Computed values

Task: estimate the r2SCAN+rVV10 result for AuRb3Sn4 (Pmmn).
Answer: volume 38 Å³/atom

Task: estimate the revTPSS result for CaNi3 (R-3m).
Answer: volume 14 Å³/atom

Q: What does DFT-r2SCAN give for PbScZr (P4/nmm)?
A: The volume is 24 Å³/atom.

Task: estimate the DFT-HSE06 result for ScTe5 (P-1).
Answer: volume 35 Å³/atom

Q: What does DFT-r2SCAN give for La7Rh5 (C2/m)?
A: The volume is 28 Å³/atom.

Q: What does r2SCAN+rVV10 give for KPr3Se4 (P63/mmc)?
A: The volume is 29 Å³/atom.

Task: estimate the DFT-r2SCAN result for AuPSr (P63/mmc).
Answer: volume 23 Å³/atom

Task: estimate the DFT-r2SCAN result for Rb2NiF6 (Fm-3m).
Answer: volume 17 Å³/atom
Experiment gives it a volume of 16.83 Å³/atom (diffraction).

Task: estimate the DFT-r2SCAN result for rutile-type O2Zr (P42/mnm).
Answer: volume 13 Å³/atom
In the lab, O2Zr (P21/c) shows a volume of 11.74 Å³/atom (diffraction).

Q: What does DFT-r2SCAN give for Hf2CuSi4 (Cmcm)?
A: The volume is 16 Å³/atom.

Task: estimate the DFT-r2SCAN result for Zr3NiC (Cmcm).
Answer: volume 17 Å³/atom

Q: What does DFT-r2SCAN give for Al3Mn4 (C2/m)?
A: The volume is 14 Å³/atom.

Task: estimate the r2SCANh result for monoclinic Cu2S3Si.
Answer: volume 17 Å³/atom

Task: estimate the r2SCANh result for Ag2HgSiSe4 (I-42m).
Answer: volume 26 Å³/atom

Task: estimate the DFT-r2SCAN result for C3O2Zr8 (C2/m).
Answer: volume 15 Å³/atom

Q: What does r2SCAN+rVV10 give for Br2La2Te (R-3m)?
A: The volume is 34 Å³/atom.

Q: What does DFT-r2SCAN give for BaPd2In3 (P6/mmm)?
A: The volume is 24 Å³/atom.

Task: estimate the DFT-r2SCAN result for Al8CoMg2 (P4/mmm).
Answer: volume 16 Å³/atom

Task: estimate the DFT-r2SCAN result for Ca2O7Sb2 (Fd-3m).
Answer: volume 13 Å³/atom
Experiment gives it a volume of 12.27 Å³/atom (diffraction).

Q: What does DFT-r2SCAN give for AuGeTm (P63mc)?
A: The volume is 20 Å³/atom.

Q: What does DFT-r2SCAN give for Ca3Pd4Y (P4/mmm)?
A: The volume is 22 Å³/atom.

Q: What does DFT-r2SCAN give for Al2CSc6 (Fm-3m)?
A: The volume is 20 Å³/atom.

Q: What does DFT-r2SCAN give for CaHo2Zn3 (P4/mmm)?
A: The volume is 23 Å³/atom.

Task: estimate the DFT-HSE06 result for Al3Ca3N5 (P-1).
Answer: volume 13 Å³/atom

Task: estimate the DFT-HSE06 result for AgAlCdTe3 (C2221).
Answer: volume 32 Å³/atom

Q: What does DFT-r2SCAN give for PbSSc3 (Cmcm)?
A: The volume is 22 Å³/atom.

Q: What does HSE06+D3 give for ilmenite-type O3TiZn?
A: The volume is 10 Å³/atom.

Q: What does r2SCAN+rVV10 give for Pt2Sc3 (I4/mmm)?
A: The volume is 19 Å³/atom.

Task: estimate the HSE06+D3 result for Ga4GeSb2Te (I-42m).
Answer: volume 27 Å³/atom

Q: What does r2SCAN+rVV10 give for GeTa2 (I4/mcm)?
A: The volume is 17 Å³/atom.

Q: What does DFT-r2SCAN give for In3CrO6 (R-3)?
A: The volume is 12 Å³/atom.

Q: What does r2SCAN+rVV10 give for HO8V3 (P21/m)?
A: The volume is 11 Å³/atom.